Computed values

Ag2 F14 Ti2 Zn1 (C2/m); PBEsol (remark: doubtful: the gap is so narrow that the bands may be crossed or inverted); calculated smallest direct gap: 0.703 eV
L12-ordered Fe3Pt, biaxially strained by +1% in the (111) plane; PBEsol; density of states within about 0.2 eV of the Fermi level: 1.110 states/eV per atom; mean Fermi velocity: 3.141 10⁵ m/s; spin polarisation near the Fermi level: -51.32 %; largest spin moment on one atom: 2.717 μB; energy relative to the unstrained cell: 2.150 meV/atom; mean in-plane stress, positive in tension: 3.164 GPa; vs measured: unstrained Fe3Pt (Pm-3m): ordered moment = 2.7 μB (for Fe)
Pd8Sn3Pb (Pm), -2% uniaxial strain along [100]; r2SCAN; volume: 17.1 Å³/atom
Co1 Mn1 Y1 (Pmma); HSE06; lowest optical phonon at the zone centre (negative if imaginary): 86.42 cm⁻¹
Al1 Ir1 Li1 Nb1 (P-42m); PBEsol; energy of formation: -0.52 eV/atom
stannite-type CZGSe, +1% uniaxial deformation along [110]; r2SCAN (remark: doubtful: the gap is so narrow that the bands may be crossed or inverted); calculated smallest direct gap: 0.060 eV; vs measured: unstrained Cu2ZnGeSe4 (I-4): band gap = 1.38 eV (powder, diffuse reflectance)
Ga1 Y4 Zn3 (R-3m), 2 GPa; r2SCAN; density of states within about 0.2 eV of the Fermi level: 0.774 states/eV per atom
Sc2TiSbO6 (R3); MACE-MPA-0 (machine-learned potential); elastic constant C44: 52.73 GPa; Poisson's ratio (Hill average): 0.355; longitudinal speed of sound in a polycrystal: 6.565 km/s; transverse speed of sound in a polycrystal: 3.112 km/s; elastic Debye temperature: 448.7 K
Bi5 P1 Sc6 (C2/m); HSE06; calculated band gap: 0.00 eV
Al1 Ba1 Cu1 S3 (Cmcm); LDA; energy of formation: -1.41 eV/atom
C51H33Cl3O4S4 (P1), 2 GPa; GW (G0W0@PBEsol); calculated smallest direct gap: 4.366 eV
lead tetroxide (Pbam), 3 GPa; r2SCAN; mean electron mass: 0.55 m_e
Ba1 Ni1 O6 Sr1 V1 (F-43m); AM05; density of states within about 0.2 eV of the Fermi level: 0.206 states/eV per atom; spin polarisation near the Fermi level: 43.70 %; largest spin moment on one atom: 0.693 μB
Ba3 Ga1 O1 (Pm-3m); r2SCAN; volume: 32.0 Å³/atom
Mo2S3Se (R3m); vdW-DF3-opt2; energy of formation: -0.96 eV/atom
Hf2 S2 Se4 Ta1 (P3m1); HSE06; calculated band gap: 0.00 eV
FeRuZn6 (Cmcm), +2.25% shear strain between [010] and [001]; SevenNet-0 (machine-learned potential); energy relative to the unstrained cell: 0.600 meV/atom; shear stress: 0.625 GPa
Cd1 Hg1 Te4 Zn2 (Pm); HSE06; energy of formation: -0.50 eV/atom
MnRh2Ga (Fm-3m); PBEsol; density of states within about 0.2 eV of the Fermi level: 0.633 states/eV per atom; mean Fermi velocity: 2.192 10⁵ m/s; spin polarisation near the Fermi level: 86.67 %; shear modulus (Hill average): 99.00 GPa; Young's modulus (Hill average): 257.7 GPa; elastic constant C11: 306.5 GPa
Ni1 Pd1 Sc1 Zn1 (F-43m); PBEsol (remark: without LO-TO splitting); top optical phonon: 249 cm-1
Ni4 Pd2 Pt1 (R3m), FM; PBEsol; lattice constant a: 2.639 Å; lattice constant c: 43.54 Å; density: 12.19 g/cm³; mean distance to the nearest neighbour: 2.542 Å
Ni2 Pt1 Ru3 (Pmma); PBEsol; density of states within about 0.4 eV of the Fermi level: 1.449 states/eV per atom
Ca1 Ni2 O4 Sr1 (I4/mmm); r2SCAN; density: 5.253 g/cm³; mean distance to the nearest neighbour: 2.065 Å; lattice constant a: 5.391 Å; lattice constant c: 6.725 Å; mean distance from the Ni site to its 4 nearest neighbours: 1.906 Å
Mo1 S2 Se2 Ta1, 2D sheet, +4% uniaxial strain along the shortest lattice vector; HSE06 (remark: doubtful); work function: 6.07 eV
Al1 O2 P1 Se2 (P1); AM05; volume: 21.6 Å³/atom
As1 Cd2 N3 (Cmc21); PBEsol; mean electron mass: 0.10 m_e
Cr2 Hf1 N4 V1 (R3m); r2SCAN (remark: doubtful); net moment: 0.45 μB/atom
Au8 Mg1 (I4/mmm); MACE-MPA-0 (machine-learned potential); shear modulus (Hill average): 21.16 GPa; Young's modulus (Hill average): 60.03 GPa; elastic constant C11: 152.6 GPa; elastic constant C12: 100.5 GPa; elastic constant C13: 113.8 GPa; elastic constant C33: 140.2 GPa
Cd1 Mg2 S2 Te1 (Cmc21), under biaxial strain of +4.5% in the (001) plane, other dimensions fixed; r²SCANh; calculated band gap: 2.82 eV
Cd2SSe (Cccm); r2SCAN; energy of formation: -0.67 eV/atom
Ba2 O6 Y1 Zr1 (C2/m), under biaxial strain of +2.25% in the (010) plane, other dimensions fixed; OFR2; calculated band gap: 0.00 eV
A15 Nb3Au, biaxially strained by -1.2% in the (001) plane; r2SCAN; density of states within about 0.2 eV of the Fermi level: 1.393 states/eV per atom; energy relative to the unstrained cell: 6.638 meV/atom; mean in-plane stress, positive in tension: -4.945 GPa